Simulation summary

- tetragonal Y₂ZrP₃ (I4/mmm, #139): r2SCAN average volume per atom 21.2 Å³ per atom
- orthorhombic Fe₃Rh₄Ir (Pmma, #51): r2SCAN average volume per atom 13.4 Å³ per atom
- tetragonal SrAc₂S₄ (I-42d, #122): r2SCAN+rVV10 average volume per atom 26.0 Å³ per atom
- Pt2Ag7Au2 (C2/m): r2SCAN average volume per atom 17.6 Å³ per atom
- rhombohedral Sc₆Mg₃O (R-3m, #166): r2SCAN average volume per atom 21.4 Å³ per atom
- tetragonal Zr₅Ga₂Sb (I4/mcm, #140): r2SCAN average volume per atom 20.9 Å³ per atom
- V8Ga2Al (C2/m): r2SCAN average volume per atom 13.9 Å³ per atom
- monoclinic NiPdGa (Cm, #8): r2SCAN average volume per atom 13.1 Å³ per atom
- Ca3Ir2Ge3 (Cmcm): r2SCAN average volume per atom 21.0 Å³ per atom
- CsAgV2Cl8 (P-3): r2SCAN+U+rVV10 average volume per atom 27.6 Å³ per atom
- trigonal Rb₂GdTmO₄ (P-3m1, #164): r2SCAN average volume per atom 17.0 Å³ per atom
- triclinic CN₅S₅O₃F (P-1, #2): r2SCAN+rVV10 average volume per atom 14.9 Å³ per atom; vs experiment: volume = 15.56 Å³/atom (diffraction)
- monoclinic potassium hexabromoniobate(IV) (P2₁/c, #14): r2SCAN+rVV10 average volume per atom 31.3 Å³ per atom
- Rb4Au2IBr (P2/m): r2SCAN+rVV10 average volume per atom 42.4 Å³ per atom
- orthorhombic Ca₃Fe₂Ge₇ (Cmmm, #65): r2SCAN average volume per atom 19.4 Å³ per atom
- orthorhombic Ba₃Cr₂SbO₉ (Ama2, #40): r2SCAN+U average volume per atom 13.3 Å³ per atom
- orthorhombic CeY₂S₅ (Cmcm, #63): r2SCAN+rVV10 average volume per atom 28.6 Å³ per atom
- monoclinic NaAg₂SbBr₈ (P2/m, #10): r2SCAN+rVV10 average volume per atom 29.0 Å³ per atom
- monoclinic Ca₃CuSn₃ (C2/m, #12): r2SCAN average volume per atom 26.8 Å³ per atom
- tetragonal TiTa₄Ir₅ (P4/mmm, #123): r2SCAN average volume per atom 15.6 Å³ per atom
- orthorhombic Nb₅Co (Cmmm, #65): r2SCAN average volume per atom 16.9 Å³ per atom
- monoclinic Hf₂Te₃ (C2/m, #12): r2SCAN+rVV10 average volume per atom 27.5 Å³ per atom
- monoclinic RbCeGeS₄ (P2₁/m, #11): r2SCAN+rVV10 average volume per atom 26.7 Å³ per atom
- tetragonal Ti₂FeAu (P4/mmm, #123): r2SCAN average volume per atom 15.3 Å³ per atom